DFT results

Task: estimate the r²SCAN result for tetragonal ThIr$_{2}$Sn$_{2}$ [P4/nmm].
Answer: net magnetic moment μ 0.00 μB per atom

Task: estimate the r²SCAN result for triclinic Rb$_{3}$MnO$_{3}$ [P$\bar{1}$].
Answer: E$_{form}$ -1.66 eV atom⁻¹

Q: What does r²SCAN give for Tl-1212 TlBa₂PrCu₂O₇ (remark: 4f moments left out)?
A: The net magnetic moment μ is 0.00 μB per atom.

Task: estimate the HSE result for cubic CsFeO$_{2}$.
Answer: E$_{form}$ -1.73 eV atom⁻¹

Task: estimate the r2SCAN+U result for monoclinic Li$_{2}$TiV$_{2}$O$_{6}$ [C2/m].
Answer: density 3.96 g/cm³ and energy relative to the most stable decomposition products 39 meV/atom

Task: estimate the GGA-PBE result for tetragonal LiAuI$_{2}$ [I$\bar{4}$2d].
Answer: density 5.58 g/cm³, energy relative to the most stable decomposition products 79 meV/atom and cohesive energy 2.40 eV atom⁻¹

When NaMnO2 (C2/m) is measured, the ordered moment is 2.92 μB (for Mn).
Q: What does HSE give for NaMnO2 [I41/amd]?
A: The site magnetic moment (max.) is 3.32 μ_B, the J$_{s}$ is 0.00 T and the ferromagnetic stabilization energy relative to the lowest competing magnetic order is -52 meV per magnetic atom.

In experiments on Li2O2 (P63/mmc), the density is 2.26 g/cm³.
Q: What does r²SCAN give for monoclinic Li$_{2}$O$_{2}$ [P2$_{1}$/c]?
A: The density is 2.22 g/cm³, the energy relative to the most stable decomposition products is 22 meV/atom and the cohesive energy is 3.71 eV atom⁻¹.

Q: What does GGA-PBE give for hexagonal W$_{2}$Be$_{3}$B [P6$_{3}$/mmc]?
A: The E$_{form}$ is -0.22 eV atom⁻¹.

Task: estimate the r²SCAN result for orthorhombic Na$_{2}$ZnS$_{2}$ [Ibam].
Answer: density 2.79 g/cm³, energy relative to the most stable decomposition products 10 meV/atom and cohesive energy 3.08 eV atom⁻¹

Task: estimate the rev-vdW-DF2 result for tetragonal Tb$_{2}$O$_{2}$BrCl [P4/nmm] (remark: 4f moments left out).
Answer: net magnetic moment μ 0.00 μB per atom

Q: What does r²SCAN give for triclinic Li$_{4}$Fe$_{5}$(PO$_{4}$)$_{6}$ [P$\bar{1}$]?
A: The site magnetic moment (max.) is 3.91 μ_B, the J$_{s}$ is 0.11 T and the ferromagnetic stabilization energy relative to the lowest competing magnetic order is -18 meV per magnetic atom.